DFT results

monoclinic O4SiTi (No. 14), constrained to the GeSiO4 lattice by DFT (PBEsol) -> average nearest-neighbor distance 1.774 Å, average Ti-site bond length (6 nearest neighbors) 1.912 Å
trigonal Cr2HfN4W (No. 156) by DFT (PBEsol) (remark: doubtful) -> cell parameter a 2.811 Å, unit cell dimension c 21.85 Å, volumetric mass density 11.60 g cm⁻³, average nearest-neighbor distance 2.082 Å, min. Cr–1NN distance 2.009 Å, longest Cr–neighbour distance in the first coordination sphere 2.114 Å
trigonal Al2C2TaZr3 (No. 156), +0.75% [0001] uniaxial strain by r2SCAN meta-GGA -> cell parameter a 3.245 Å, unit cell dimension c 14.51 Å, volumetric mass density 6.684 g cm⁻³, average nearest-neighbor distance 2.436 Å, min. C–1NN distance 2.205 Å, longest C–neighbour distance in the first coordination sphere 2.303 Å
LiAg2 (P2/m) by revTPSS -> density of states within about 0.2 eV of the Fermi energy 0.247 states/eV per atom
InGaSe2 (P-6m2) by PBE+D3(BJ) -> arithmetic mean of the Voigt and Reuss shear moduli 16.67 GPa, Young's modulus (Voigt–Reuss–Hill average) 41.97 GPa, stiffness matrix element C11 75.31 GPa, stiffness matrix element C12 21.97 GPa, stiffness matrix element C13 11.12 GPa
SnWO5 (Pm), +1% biaxial strain in the (001) plane by GW (G0W0 from PBE) -> computed bandgap energy 1.53 eV
orthorhombic GeO8SiSn2 (No. 44) by LAK -> volume 10.5 Å³ per atom
rutile O2Ti, ε_biax = -0.75% in the (001) plane by HSEsol -> computed direct band gap 3.362 eV [lab value: unstrained O2Ti (rutile, P42/mnm): smallest direct gap = 3.2 eV]
trigonal CuPtSn2 (No. 164) by DFT (PBE) -> stiffness matrix element C13 69.54 GPa, stiffness matrix element C33 167.2 GPa, stiffness matrix element C44 47.60 GPa, Poisson's ratio from the Hill-averaged bulk and shear moduli 0.346, speed of sound (longitudinal, polycrystalline) 3.678 km/s, polycrystalline transverse sound velocity 1.784 km/s
trigonal Al2Ga6Se7Te (No. 156), under 4 GPa by PET-OMat-S+D3(BJ) (machine-learned potential) -> volume 22.8 Å³ per atom
monoclinic O2Si (No. 5), under 2.5 GPa by DFT (PBE) -> longest O–neighbour distance in the first coordination sphere 1.645 Å, dilatation ΔV/V -4.935 %
monoclinic SSeW (No. 8), +2% equibiaxial strain in (001), other strain components zero by HSE06@PBE -> computed bandgap energy 1.33 eV [lab value: SSeW (P3m1): optical gap = 1.9 eV (film, 1 layer, 0 K, photoluminescence)]
orthorhombic I2MgO2Sn (No. 25) by DFT-LDA -> heat of formation -1.84 eV per atom
GeSe, free-standing 2D crystal by MS2 -> E_vac − E_CBM 3.32 eV
NaBeSb (P63/mmc), -1.6% biaxial strain in the (0001) plane by DFT (PBEsol) -> cell parameter a 4.074 Å, unit cell dimension c 9.240 Å, volumetric mass density 3.844 g cm⁻³, average nearest-neighbor distance 2.667 Å, min. Na–1NN distance 3.297 Å, longest Na–neighbour distance in the first coordination sphere 3.297 Å [lab value: unstrained NaBeSb (Ni2In type, P63/mmc): density = 3.71 g/cm³ (directly measured density); unstrained NaBeSb (P63/mmc): a = 4.144, c = 9.32 Å (single crystal, powder and single-crystal diffraction)]
Cu2CoSnS4 (I-42m) by DFT (PBEsol) (remark: not the ground state) -> total magnetic moment per atom 0.33 μ_B/atom
tetragonal O4TaY (No. 115), under 6 GPa by r2SCAN meta-GGA -> computed bandgap energy 2.80 eV [lab value: O4TaY (phase not stated) at ambient pressure: optical gap = 5.0 eV (luminescence excitation spectrum)]
monoclinic Ge2HfN4 (No. 9), ε_biax = +1.5% in the (100) plane by DFT (PBEsol) -> volume 11.9 Å³ per atom
tetragonal Ga2Zn (No. 140) by DFT (PBE) -> density of states within about 0.2 eV of the Fermi energy 0.338 states/eV per atom
CdAs (Pbca) by DFT (PBE) -> volume 24.7 Å³ per atom
F3Ti, free-standing 2D crystal by HSEsol -> computed bandgap energy 2.77 eV
rhombohedral C5VZr4 (No. 166), ε_biax = +1.5% in the (0001) plane by PET-MAD-S 1.6 (machine-learned potential) -> strain energy 8.259 meV/atom, mean biaxial stress (tension positive) 7.047 GPa
trigonal AlCu2InO4 (No. 164), -2.4% equibiaxial strain in (0001), other strain components zero by mBJ -> computed bandgap energy 1.08 eV
SnGeS4, sheet, +2% uniaxial strain in its plane, at right angles to a shortest lattice vector, other dimensions held by WC -> E_vac − E_VBM 6.90 eV